Within DFT (PBE), the (100) surface of MgZnO2 (Pmn21) (6.5 Å film) (remark: doubtful: it includes the strain energy of another functional's geometry) is found to have a γ_surf of 1.31 J/m2.
As measured, OsSi (P213) has a = 4.727 Å (experimental value quoted from Göransson et al.) and a density of 13.71 g/cm³ (FeSi type). Within DFT (PBEsol), FeSi-type osmium monosilicide is found to have an a of 4.743 Å, a ρ of 13.59 g cm⁻³, a mean nearest-neighbour distance of 2.376 Å and a minimum atomic pair distance r_min of 2.376 Å.
Measurements on BiBr3 (P21/c) find a formation enthalpy of -0.7154 eV/atom (298 K). monoclinic bismuth bromide (C2/m) was studied in MS2 (remark: doubtful: it includes the strain energy of another functional's geometry), where its E_f equals -0.83 eV atom⁻¹.
Within DFT (PBEsol), a neutral W-site vacancy (V_W) in rhombohedral Li2SnWO6 (R3) (40-atom cell) is found to have a maximum spin magnetic moment on a single atom of 0.692 μ_B.
rhombohedral CuZn (R-3m) was studied in r2SCAN meta-GGA, where its D(E) averaged from about 0.4 eV below to about 0.4 eV above E_F equals 0.264 states/eV per atom.
Within DFT (PBEsol), orthorhombic NaLiAl2Se4(110) (C2221) (13.2 Å film) is found to have an E_vac − E_VBM of 5.50 eV.
A neutral Ge vacancy (site 7 of 7) in Ge7C (P3m1) (32-atom cell) was studied in revTPSS (remark: doubtful), where its D(E) averaged from about 0.4 eV below to about 0.4 eV above E_F equals 0.220 states/eV per atom.
Within r2SCAN meta-GGA, tetragonal Zr2Rh(101) (I4/mcm) (10.5 Å film) is found to have a D(E) averaged from about 0.2 eV below to about 0.2 eV above E_F of 1.205 states/eV per atom.
Within PBE+D3(BJ), a sheet of HfPt2SSe5 (Cm) (1 layer) (remark: doubtful) is found to have an E_vac − E_CBM of 4.70 eV.
Within MACE-MPA-0+D3(BJ) (machine-learned potential), tetragonal Hf2SnSiO8 (I-4m2) is found to have an arithmetic mean of the Voigt and Reuss shear moduli of 57.81 GPa, a modulus of elasticity (Hill average) of 158.6 GPa, a highest Γ-point phonon frequency of the simulation cell of 933.7 cm-1, a Voigt-Reuss-Hill Poisson ratio ν_VRH of 0.372, an aggregate compressional wave velocity V_P of 6.261 km/s and a polycrystalline transverse sound velocity of 2.829 km/s.
triclinic Si3GeN4O2 (P1) was studied in DFT-LDA, where its highest Γ-point phonon frequency of the simulation cell equals 1070 cm-1 and its formation energy referenced to the Cmc21 phases of Si2N2O and Ge2N2O equals 1.326 meV atom⁻¹.
In experiments on Mn3Ge (P63/mmc), the ordered moment is 2 μB (hexagonal, for Mn, neutron diffraction). Mn3Ge (P63/mmc) was studied in DFT-LDA, where its D(E) averaged from about 0.4 eV below to about 0.4 eV above E_F equals 1.289 states/eV per atom, its spin polarization near the Fermi level equals 40.25 % and its maximum spin magnetic moment on a single atom equals 1.284 μ_B.